DFT results

With CHGNet 0.3.0 (machine-learned potential), we obtain for Cd3ZnSe4 (Pm) (remark: without LO-TO splitting) a highest zone-center phonon frequency of 165 cm⁻¹.

Calculations on Ga₅InN₆ (Cm) with GLLB-SC yield a calculated band gap of 2.26 eV.

Calculations on Sn₂SeCTe₅ (P3m1) (at the lattice parameters of Ge₂SeCTe₅) with DFT (LDA) (remark: doubtful) yield a density of states within about 0.2 eV of the Fermi level of 0.229 states/eV per atom.

Calculations on TiN (P63/mmc) with MACE-MPA-0 (machine-learned potential) yield a bulk modulus of 264 GPa. Measurements on TiN (rock-salt, Fm-3m) find a bulk modulus of 318 GPa.

Calculations on Mo₄Se₃Te₅ (Pm) with rVV10 (remark: doubtful: the average over energy may be far from the value at the Fermi level itself, and can even change the other way) yield a density of states within about 0.4 eV of the Fermi level of 0.367 states/eV per atom.

Calculations on NbLiO₃ (P4/mbm) with SevenNet-l3i5 (machine-learned potential) yield an energy relative to the R3c structure of 106.4 meV/atom.

With PBE+U, we obtain for FeCu₃Cs₂O₄ (Ibam) a volume of 16.9 Å³ per atom.

Calculations on SnZrBa₂O₆ (P4/mmm) (+1% [100] uniaxial strain) with DFT-PBEsol (remark: doubtful) yield a hole mass (harmonic mean over directions) of 1.315 m_e.

Calculations on 1T'-TaTe₂ (-1% (001) biaxial strain) with rev-vdW-DF2 yield a volume of 26.0 Å³ per atom. When unstrained TaTe2 (C2/m) is measured, the volume is 26.32 Å³/atom (diffraction).

With SevenNet-l3i5 (machine-learned potential), we obtain for CoRu₇ (P4/mmm) (+0.8% [001] uniaxial strain) a volume of 13.6 Å³ per atom.

With PET-OMAD-S+D3(BJ) (machine-learned potential), we obtain for HgZnSeTe (P3m1) a lowest optical phonon at the zone centre (negative if imaginary) of 14.27 cm⁻¹.

With DFT-PBEsol, we obtain for dhcp Al (P63/mmc) (+1% biaxial strain in the (0001) plane) a density of states within about 0.2 eV of the Fermi level of 0.412 states/eV per atom, a mean Fermi velocity of 12.94 10⁵ m/s, an energy relative to the unstrained cell of 1.881 meV/atom and a mean in-plane stress, positive in tension of 1.824 GPa.

With revTPSS, we obtain for SbNb₂VO₁₀ (Pm) (remark: doubtful: it includes the strain energy of another functional's geometry) a formation energy of -1.99 eV per atom.

With GW (G0W0@PBE), we obtain for TiNiSi (F-43m) (+1.6% uniaxial strain along [111], other dimensions held) a calculated band gap of 1.05 eV.

With DFT-PBEsol, we obtain for Ru₂SnPb₃O₉ (P4/mmm) (-1% (100) biaxial strain) a density of states within about 0.4 eV of the Fermi level of 0.377 states/eV per atom, a spin polarisation near the Fermi level of -14.55 %, a largest spin moment on one atom of 0.902 μB, an energy relative to the unstrained cell of 2.525 meV/atom and a mean in-plane stress, positive in tension of -3.239 GPa.

With GW (G0W0@PBE), we obtain for rock-salt KCl a calculated band gap of 8.05 eV. As measured, KCl (Fm-3m) has a band gap of 8.5 eV (NaCl structure, approximate value).